With DFT-PBEsol, we obtain for CsAlBiH (P3m1, trigonal) a volume of 29.4 Å³/atom.
Calculations on Co4Pt5Cu (P4/mmm) with DFT (r2SCAN) yield a volume of 13.4 Å³/atom.
Calculations on Pd₂Bi (P6̄2m, hexagonal) with DFT (r2SCAN) yield a volume of 18.8 Å³/atom.
With PET-OMAD-S (machine-learned potential), we obtain for Sc₂GeTe (R3m, rhombohedral) a volume of 22.7 Å³/atom.
With SG4, we obtain for Pb₃GeTe₁₂ (I4/mmm, tetragonal) a volume of 30.9 Å³/atom.
With DFT-PBEsol, we obtain for CaCo₂Si₂N (I4/mmm, tetragonal) a volume of 13.4 Å³/atom.
With rVV10, we obtain for InSbS₂Se (P2₁/m, monoclinic) a volume of 27.3 Å³/atom.
With DFT (r2SCAN), we obtain for AgCdHgAlTe₄ (I4̄, tetragonal) a volume of 33.0 Å³/atom.
With DFT-PBEsol, we obtain for In₃GaAl₄Sb₈ (Pm, monoclinic) a volume of 31.1 Å³/atom.
Calculations on Cs₂TcBr₆ (Fm3̄m, cubic) with MACE-MPA-0 (machine-learned potential) yield a volume of 37.5 Å³/atom.
With PET-MAD-S 1.6 (machine-learned potential), we obtain for ScHfCu (P4/nmm) a volume of 19.1 Å³/atom.
In the lab, VP (P63/mmc) shows a volume of 13.62 Å³/atom (diffraction). Calculations on vanadium phosphide (VP) (I4₁md, tetragonal) with DFT-PBEsol yield a volume of 12.9 Å³/atom.
Calculations on Li₆AsPS₂Se₆ (Cm, monoclinic) with PET-OMAD-S (machine-learned potential) yield a volume of 22.0 Å³/atom.
With DFT-PBEsol, we obtain for Al₂BAs₃ (I4̄m2, tetragonal) a volume of 19.7 Å³/atom.
Calculations on Cs₂AgPbBr₆ (I4/m, tetragonal) with vdW-DF3-opt1 yield a volume of 34.5 Å³/atom.
With DFT-PBEsol, we obtain for LaYN₂ (P4/mmm, tetragonal) a volume of 16.3 Å³/atom.
With SevenNet-l3i5 (machine-learned potential), we obtain for YTaN₂O (Pnma, orthorhombic) a volume of 12.5 Å³/atom.
Calculations on SrRu2Ge2 (Fddd) with DFT (r2SCAN) yield a volume of 20.5 Å³/atom.
With DFT (r2SCAN), we obtain for titanium trialuminide (TiAl₃) (Fmmm, orthorhombic) a volume of 15.6 Å³/atom.
With MACE-MPA-0 (machine-learned potential), we obtain for SrSe₂ (C2/c, monoclinic) (remark: doubtful) a volume of 29.5 Å³/atom.
In experiments on SnO (P4/nmm), the volume is 17.46 Å³/atom (diffraction). Calculations on α-tin monoxide with r2SCAN+D3(BJ) yield a volume of 17.2 Å³/atom.
With PET-OMAD-S (machine-learned potential), we obtain for Ba₂AuCu (Fm3̄m, cubic) a volume of 29.3 Å³/atom.
Calculations on Sc3Pd2Ga4 (P-6) with hybrid DFT (HSE06) yield a volume of 17.4 Å³/atom.
In experiments on RbAuTe (P63/mmc), the volume is 32.81 Å³/atom (diffraction). With PET-OMat-S (machine-learned potential), we obtain for RbAuTe (P6₃/mmc, hexagonal) a volume of 35.3 Å³/atom.